{"formula": "AuZn", "sg": "P4/nmm", "experimental value": "AuZn (Pm-3m): volume = 15.58 Å³/atom (diffraction)", "xc": "DFT-r2SCAN", "cell volume per atom [Å^3/atom]": 16.2}
{"formula": "YTiN2", "sg": "R-3m", "xc": "DFT-HSE06", "cell volume per atom [Å^3/atom]": 11.5}
{"formula": "MgScIrCu", "sg": "F-43m", "xc": "vdW-DF", "cell volume per atom [Å^3/atom]": 16.7}
{"formula": "Ti2AlN", "sg": "P6_3/mmc", "case": "under uniaxial strain of +1% in the [1-100] direction", "xc": "DFT (LDA)", "cell volume per atom [Å^3/atom]": 12.6}
{"formula": "barium cuprate (BaCuO2)", "sg": "Cmmm", "xc": "MACE-MPA-0 (machine-learned potential)", "cell volume per atom [Å^3/atom]": 15.6}
{"formula": "LaCuS2", "sg": "Pmma", "experimental value": "LaCuS2 (P21/c): volume = 20.70 Å³/atom (diffraction)", "xc": "DFT-PBEsol", "cell volume per atom [Å^3/atom]": 23.8}
{"formula": "Y2Pt2In", "sg": "Immm", "xc": "vdW-DF2", "remark": "doubtful: it relaxed to a cell whose proportions differ from the given one's by over 8%", "cell volume per atom [Å^3/atom]": 24.3}
{"formula": "V6Pd2CuAu", "sg": "Amm2", "case": "under uniaxial strain of -1% in the [001] direction", "xc": "DFT-HSE06", "cell volume per atom [Å^3/atom]": 13.7}
{"formula": "chalcopyrite silver thioaluminate", "sg": "I-42d", "case": "biaxially strained by +2.4% in the (001) plane", "experimental value": "unstrained AgAlS2 (I-42d): volume = 20.80 Å³/atom (diffraction)", "xc": "DFT-PBEsol", "cell volume per atom [Å^3/atom]": 20.9}
{"formula": "NaCd2GaO4", "sg": "I-42m", "xc": "DFT-r2SCAN", "cell volume per atom [Å^3/atom]": 14.5}
{"formula": "In2AlP2As", "sg": "I-4m2", "xc": "PET-OMat-S (machine-learned potential)", "cell volume per atom [Å^3/atom]": 25.3}
{"formula": "MoZnAl2", "sg": "I-4m2", "xc": "r2SCAN+rVV10", "cell volume per atom [Å^3/atom]": 14.4}